{"formula": "CaBi2", "sg": "I4/mmm", "xc": "a learned potential, on a structure that the potential relaxed and DFT didn't", "MLIP-relaxed volume (no DFT relaxation) [Å3/atom]": 31.29, "MLIP formation energy (MLIP-relaxed structure, no DFT relaxation) [eV atom⁻¹]": -0.472, "MLP-predicted formation energy with respect to competing phases for a structure relaxed by the MLP only, without DFT [meV/atom]": 134, "experimental value": "CaBi2 (Cmcm): volume 30.82 Å³/atom (diffraction)"}
{"formula": "AcO4Ta", "sg": "No. 15", "xc": "HSE06 hybrid DFT", "computed minimum vertical gap between the valence and conduction bands [eV]": 6.09}
{"formula": "Bi2Cl2F2O", "sg": "No. 12", "xc": "r2SCAN meta-GGA", "mean atomic volume [Å3/atom]": 20}
{"formula": "Ba3HfO9Ti2", "sg": "No. 194", "xc": "r2SCAN meta-GGA", "D_calc [g cm⁻³]": 6.62, "energy relative to competing phases [meV/atom]": 6, "cohesive energy of the solid [eV atom⁻¹]": 6.64}
{"formula": "ClF3Hf", "sg": "No. 107", "xc": "r2SCAN meta-GGA", "magnetic moment per atom [Bohr magnetons per atom]": 0.0}
{"formula": "KTlTe", "sg": "P63/mmc", "xc": "r2SCAN meta-GGA", "D_calc [g cm⁻³]": 5.75, "energy relative to competing phases [meV/atom]": 39, "cohesive energy of the solid [eV atom⁻¹]": 2.50}
{"formula": "TlZnF3", "sg": "Pm-3m", "xc": "DFT (PBEsol)", "mean atomic volume [Å3/atom]": 14}
{"formula": "Ca2MgP2", "sg": "Pnma", "case": "gap: HSE06, wavelength: 589, thickness: 500", "xc": "an independent-particle absorption spectrum (r2SCAN, shifted to HSE06's gap)", "computed absorption onset relative to the band gap [eV]": 0.31, "variation of the optical absorption onset with polarisation [eV]": 0.32, "α at λ = 589 nm [per μm]": 0.04, "theoretical maximum solar cell efficiency for a film 500 nm thick [%]": 13.8, "optical constant n at 589 nm": 3.00, "birefringence (λ = 589 nm)": 0.010}
{"formula": "LiMnFe4O8", "sg": "C2/m", "xc": "r2SCAN+U", "magnetic moment per atom [Bohr magnetons per atom]": 0.3}
{"formula": "Ir3MgPt2Zn4", "sg": "No. 123", "xc": "r2SCAN meta-GGA", "bulk modulus B [GPa]": 199}
{"formula": "AcBaHfLuO6", "sg": "No. 146", "xc": "r2SCAN meta-GGA", "formation enthalpy [eV atom⁻¹]": -3.7}
{"formula": "Br3INb", "sg": "No. 71", "xc": "r2SCAN+D4", "formation enthalpy [eV atom⁻¹]": -1.0}
{"formula": "aluminum arsenite (AlAsO3)", "sg": "No. 162", "xc": "r2SCAN+rVV10", "formation enthalpy [eV atom⁻¹]": -2.3}
{"formula": "BPrPt2", "sg": "No. 180", "xc": "DFT (PBE)", "D_calc [g cm⁻³]": 12.77, "energy relative to competing phases [meV/atom]": -59, "density of states at the Fermi energy [per eV per atom]": 0.27}
{"formula": "F4FeLi", "sg": "No. 109", "xc": "PBE0", "magnetic moment per atom [Bohr magnetons per atom]": 0.0}
{"formula": "gold diantimonide (AuSb2)", "sg": "No. 205", "xc": "r2SCAN meta-GGA", "mean atomic volume [Å3/atom]": 25, "experimental value": "volume 24.60 Å³/atom (diffraction)"}
{"formula": "Br2S2TcTi", "sg": "No. 2", "xc": "HSE06 hybrid DFT", "computed energy gap [eV]": 0.9}
{"formula": "H8Li3N4Na", "sg": "No. 82", "xc": "HSE06 hybrid DFT", "computed energy gap [eV]": 4.1}
{"formula": "BrClFe", "sg": "No. 186", "xc": "r2SCAN+rVV10", "formation enthalpy [eV atom⁻¹]": -0.9}
{"formula": "AsCr2O6Sb", "sg": "No. 146", "xc": "HSE06 hybrid DFT", "bandgap calculated with the HSE06 hybrid functional [eV]": 3.98}
{"formula": "Ag2F13Rb2", "sg": "No. 5", "xc": "r2SCAN meta-GGA", "D_calc [g cm⁻³]": 3.77, "cohesive energy of the solid [eV atom⁻¹]": 2.48}
{"formula": "2H-molybdenum ditelluride", "xc": "r2SCAN meta-GGA", "high-frequency dielectric constant ε_∞ (r2SCAN)": 15.30, "experimental value": "electronic permittivity 20.3 (2H, in the basal plane, infrared reflectivity)"}
{"formula": "SbAsO4", "sg": "P21/m", "xc": "HSE06 hybrid DFT", "computed energy gap [eV]": 4.8}
{"formula": "AsBeRb", "sg": "No. 11", "xc": "r2SCAN+rVV10", "formation enthalpy [eV atom⁻¹]": -0.5}